Calculated properties

r²SCAN run on AuCl3 (space group P21/c) finished: lattice constant a = 6.648 Å, lattice constant b = 11.153 Å, lattice constant c = 6.561 Å, cell angle β = 113.68 degrees; vs measured: a = 6.57, b = 11.04, c = 6.44 Å (X-ray cell quoted from Acta Cryst. 11, on the paper's own axes)
r²SCAN run on In2BP3O12 (space group P63/m) finished: lattice constant a = 8.205 Å, lattice constant c = 7.800 Å; vs measured: a = 8.17, c = 7.737 Å (293 K, diffraction)
r²SCAN run on EuSe2 (space group I4/mcm) finished: lattice constant a = 6.369 Å, lattice constant c = 7.670 Å; vs measured: a = 6.396, c = 7.859 Å (tetragonal, single crystal, 273 K, single-crystal X-ray diffraction)
LDA run on sinoite (disilicon dinitride oxide) finished: lattice constant a = 8.860 Å, lattice constant b = 5.482 Å, lattice constant c = 4.833 Å; vs measured: a = 8.843, b = 5.473, c = 4.835 Å (on the paper's own axes)
MS2 run on Li2Pd3B (space group P4332) finished: lattice constant a = 6.741 Å; vs measured: a = 6.753 Å (filled β-Mn type)
revTPSS run on Zr5Pb3 (space group P63/mcm) finished: lattice constant a = 8.571 Å, lattice constant c = 5.817 Å; vs measured: a = 8.53 Å (Mn5Si3 type)
HSEsol run on cubic perovskite barium zirconate finished: lattice constant a = 4.162 Å; vs measured: a = 4.193 Å (cubic perovskite)
r²SCAN+D4 run on Eu9MgB20O41S2 (space group P63/m) finished: lattice constant a = 8.249 Å, lattice constant c = 24.958 Å